{"compound": "α-LiAlO2", "space_group": "R-3m", "system": "-1.2% biaxial strain in the (0001) plane", "method": "rSCAN", "calculated minimum direct band gap [eV]": 7.981}
{"compound": "NiCu2", "space_group": "Fm-3m", "method": "r2SCAN", "atomic volume [Å3/atom]": 13}
{"compound": "LiTiWO5", "space_group": "Amm2", "system": "uniaxially strained by +1.5% along [001]", "method": "PBEsol", "atomic volume [Å3/atom]": 12}
{"compound": "Mg3Pb2SiCl18", "system": "sheet", "method": "r2SCAN", "ionization potential (IP) [eV]": 8.3}
{"compound": "YN (yttrium nitride)", "space_group": "P4/nmm", "method": "PET-MAD-S 1.6 (machine-learned potential)", "atomic volume [Å3/atom]": 16, "measured": "YN (Fm-3m): volume = 14.50 Å³/atom (diffraction)"}
{"compound": "ZrPtS4", "space_group": "C2/m", "system": "(100) biaxial strain, ε_∥ = +1.5%, ε_⊥ = 0", "method": "PET-OMat-S+D3(BJ) (machine-learned potential)", "strain-induced change in total energy [meV atom⁻¹]": 4.289, "average in-plane stress (tensile positive) [GPa]": 2.094}
{"compound": "B1 indium nitride", "system": "(001) biaxial strain, ε_∥ = +2.4%, ε_⊥ = 0", "method": "MACE-MPA-0 (machine-learned potential)", "strain-induced change in total energy [meV atom⁻¹]": 16.17, "average in-plane stress (tensile positive) [GPa]": 7.735}
{"compound": "In2Al3Bi5", "space_group": "R3m", "method": "PBE", "atomic volume [Å3/atom]": 36}
{"compound": "Fe2Co7Mn", "space_group": "P3m1", "method": "PET-OMat-S (machine-learned potential)", "atomic volume [Å3/atom]": 11}
{"compound": "Sc2YGaN4", "space_group": "Pmmm", "method": "PBEsol", "E_form [eV/atom]": -1.5}
{"compound": "LaYAl2O6", "space_group": "P4/mmm", "system": "+1.6% strain along the [001] axis, no transverse cell relaxation", "method": "PBE0@PBE", "calculated minimum direct band gap [eV]": 5.582}
{"compound": "scheelite-type NaO4I", "system": "+3% equibiaxial strain in (001)", "method": "HSE06@PBE", "calculated band-gap energy [eV]": 3.9}